First-principles data

At the ωB97X level, Mg3BeSeTe3 [Pmm2] shows a volume of 29.1 Å³/atom.
According to r²SCAN+D3(BJ), InTe [R3m] has a lowest optical phonon at the zone centre (negative if imaginary) of 34.53 cm⁻¹, a mean lattice thermal conductivity at 300 K of 5.864 W/(m K), a lattice thermal conductivity across the c axis at 300 K of 8.154 W/(m K), a lattice thermal conductivity along the c axis at 300 K of 1.286 W/(m K) and a mean lattice thermal conductivity at 300 K with a single isotope of each element of 5.962 W/(m K). In experiments on InTe (I4/mcm), the thermal conductivity is 0.5 W/(m K) (300 K, lattice part, approximate) and the thermal conductivity is 1.2 W/(m K) (single crystal, along c, 300 K, less the electrons' part, PPMS thermal transport option).
According to r2SCAN meta-GGA, Gd2S3-type Sc2O3 has a lattice constant a of 5.614 Å, a lattice constant b of 3.049 Å, a lattice constant c of 12.06 Å, a density of 4.437 g/cm³ and a mean distance to the nearest neighbour of 2.092 Å. Experimentally, Sc2O3 (body-centred cubic, Ia-3) has a density of 3.864 g/cm³.
According to HSE06 hybrid DFT, GeTe2 [P3121] has a calculated smallest direct gap of 1.060 eV.
At the HSE06 hybrid DFT level, VNb5N6 [R32] shows a calculated band gap of 0.00 eV.
According to r²SCAN+rVV10, Sc4GaN5 [I4/m] (remark: doubtful) has a mean electron effective mass of 0.36 m_e.
According to PET-OMat-S (machine-learned potential), Cs5AuI4 [I4/mmm] has a shear modulus (Hill average) of 3.90 GPa, a Young's modulus (Hill average) of 10.11 GPa, an elastic constant C11 of 13.24 GPa, an elastic constant C12 of 8.63 GPa, an elastic constant C13 of 2.92 GPa and an elastic constant C33 of 18.77 GPa.
According to HSE06 hybrid DFT, Cu3AgCl4 [I-42m] (biaxially strained by +1.6% in the (001) plane) has a calculated smallest direct gap of 2.158 eV, an energy relative to the unstrained cell of 0.864 meV/atom and a mean in-plane stress, positive in tension of 0.393 GPa.
According to r2SCAN meta-GGA, α-BiFeO3 (biaxially strained by -2% in the (0001) plane) has a volume of 12.1 Å³/atom. When unstrained BiFeO3 (R3c) is measured, the volume is 12.40 Å³/atom (10 K, diffraction).
According to r2SCAN meta-GGA, Li3Cl2At [Imm2] (biaxially strained by +1.2% in the (001) plane) has a volume of 25.0 Å³/atom.
At the PET-OMAD-S (machine-learned potential) level, SrGaAlTeSe3 [Aem2] (remark: without LO-TO splitting) shows a highest zone-center phonon frequency of 375 cm-1.
At the HSE06 hybrid DFT level, TaW3Mo4 [Pmmm] (on the lattice of TaNb3Mo4) shows a lowest optical phonon at the zone centre (negative if imaginary) of 97.95 cm⁻¹.
At the HISS level, YRu2Ge2 [I4/mmm] shows a calculated band gap of 0.00 eV.
At the r2SCAN meta-GGA level, Rh2PdAuNi4Ge4 [I4mm] (biaxially strained by +1.6% in the (001) plane) shows a calculated band gap of 0.00 eV.
According to r2SCAN meta-GGA, Cu2Au2SnPbO4 [C2] (remark: doubtful) has a static dielectric constant of 17.8.
According to DFT (PBEsol), GaAl3Sb3As [Pmm2] (remark: without LO-TO splitting) has a highest zone-center phonon frequency of 341 cm-1.
At the DFT (PBEsol) level, PtPd2Al [I4/mcm] shows a formation energy of -0.68 eV/atom.
At the r²SCAN+D3(BJ) level, BaCaBiSbO6 [R3] shows a calculated smallest direct gap of 3.287 eV.
According to DFT-LDA, SrCN2 [C2/m] has a volume of 16.3 Å³/atom. When SrCN2 (R-3m) is measured, the volume is 17.12 Å³/atom (293 K, diffraction).
At the optPBE-vdW level, In4AlN5 [R3m] (-4.5% uniaxial strain along [1-100]) shows a lowest optical phonon at the zone centre (negative if imaginary) of 49.42 cm⁻¹.
At the rSCAN level, LaRhH6 [R-3m] (remark: doubtful: it includes the strain energy of another functional's geometry) shows a formation energy of -0.54 eV/atom.
At the HSE06 hybrid DFT level, K2CaSn2S4 [C2/m] (biaxially strained by +3.6% in the (100) plane) shows a calculated smallest direct gap of 1.639 eV.
At the Stillinger-Weber (force field) level, CdHgSTe [R3m] (biaxially strained by -2.4% in the (10-10) plane) shows an energy relative to the unstrained cell of 8.972 meV/atom and a mean in-plane stress, positive in tension of -2.086 GPa.
At the r²SCAN+SOC level, Rb2MoCl4Br2 [I4/mmm] (at the lattice parameters of Cs2MoCl4Br2) shows a largest spin moment on one atom of 1.699 μB and a largest orbital moment on one atom, in size of 0.018 μB.
According to BEEF-vdW, CsSrAs [P4/nmm] has a lowest optical phonon at the zone centre (negative if imaginary) of 27.78 cm⁻¹.
At the r²SCAN+rVV10 level, L12 FePd3 [Pm-3m] shows a net magnetic moment of 1.11 μB/atom. Measurements on it find a saturation moment per atom of 0.975 μB (Cu3Au type (L1_2)).
At the optB88-vdW level, Rh2AuAl [P4/mmm] shows a density of states within about 0.2 eV of the Fermi level of 0.949 states/eV per atom and a mean Fermi velocity of 2.994 10⁵ m/s.
According to HSE06 hybrid DFT, ZnGaAlS3O [P1] has a mean distance from O to its 3 nearest neighbours of 1.898 Å.
According to r²SCAN+D3(BJ)-ATM+SOC, W4Nb3 [R3m] has a density of states within about 0.2 eV of the Fermi level of 0.500 states/eV per atom.
At the SCAN+rVV10 level, La6BiAsO12 [R-3] shows a volume of 17.1 Å³/atom.
According to r²SCAN+D3(BJ), Rb2PdF6 [P-3m1] has a calculated smallest direct gap of 2.721 eV.
At the PET-OMAD-S (machine-learned potential) level, Zn5GaSn [P4/mmm] shows a volume of 17.4 Å³/atom.